Computed values

In experiments on unstrained SnSe (orthorhombic, Pnma), the smallest direct gap is 1.2 eV (300 K). According to HSE06 hybrid DFT, orthorhombic tin monoselenide (Pnma) (shear strain of +3.6% between the [100] and [010] directions) has a computed minimum direct band gap of 1.418 eV and a median photon energy hν for optical transitions of 3.444 eV.
At the vdW-DF2 level, BaAl2PbO6 (R-3) (remark: doubtful) shows a direction-averaged hole mass mh (harmonic mean) of 2.795 mₑ.
According to MACE-MPA-0 (machine-learned potential), Pd5Ge (C2/m) has a ΔEf of -0.31 eV atom⁻¹.
At the DFT-LDA level, okayamalite (Ca2B2SiO7) (-2% strain applied along the [100] axis) shows an electron band mass of 0.61 mₑ.
At the PET-OMat-S (machine-learned potential) level, RuCo2GeSi2 (Amm2) shows an atomic volume of 12.1 Å3/atom.
At the r2SCAN meta-GGA level, Sc3InS6 (Cmc2_1) shows a direction-averaged hole mass mh (harmonic mean) of 0.652 mₑ.
In experiments on unstrained Li6UO6 (R-3m), a = 8.338, c = 7.352 Å (diffraction). At the r2SCAN meta-GGA level, hexalithium uranate (R-3m) (+3% strain applied along the [1-100] axis) shows an a of 8.531 Å, a cell parameter along the c axis of 7.321 Å, a ρ of 4.146 g/cm3, an average nearest-neighbour interatomic distance of 1.955 Å, a min. U–1NN distance of 2.091 Å and a distance from uranium to the furthest atom in its first coordination sphere of 2.108 Å.
According to DFT (PBEsol), MnFe3 (P2/m) has a ΔEf of 0.05 eV atom⁻¹.
At the PET-OMat-S (machine-learned potential) level, Cu3Rh2PtNi2 (Cm) (remark: without LO-TO splitting) shows a highest phonon wavenumber at q = 0 (without LO–TO splitting) of 258 cm⁻¹.
At the SevenNet-0 (machine-learned potential) level, Na4Ba2SrCaBi4 (C2/m) shows a lowest optical phonon frequency at Γ (imaginary shown as negative) of 25.98 cm⁻¹.
According to SOGGA, Zr4ZnC2Bi (P-6m2) has a computed bandgap energy of 0.00 eV.
According to DFT-LDA, Ba2MgSeO6 (Fm-3m) ((001) plane strained biaxially by +1.2%) has a computed minimum direct band gap of 0.883 eV.
At the DFT-LDA level, BaNb4O6 (P4/mmm) shows a DOS near EF (about ±0.4 eV) of 0.266 states/eV per atom.
At the r2SCAN meta-GGA level, NaPbSeF (P4/nmm) shows a ΔEf of -1.52 eV atom⁻¹.
At the PET-OMAD-S (machine-learned potential) level, PbSi6CGe6 (Cm) ((001) plane strained biaxially by +0.5%) shows an atomic volume of 20.3 Å3/atom.
According to r2SCAN meta-GGA, SrZrSbAsO8 (Cm) has an atomic volume of 15.6 Å3/atom.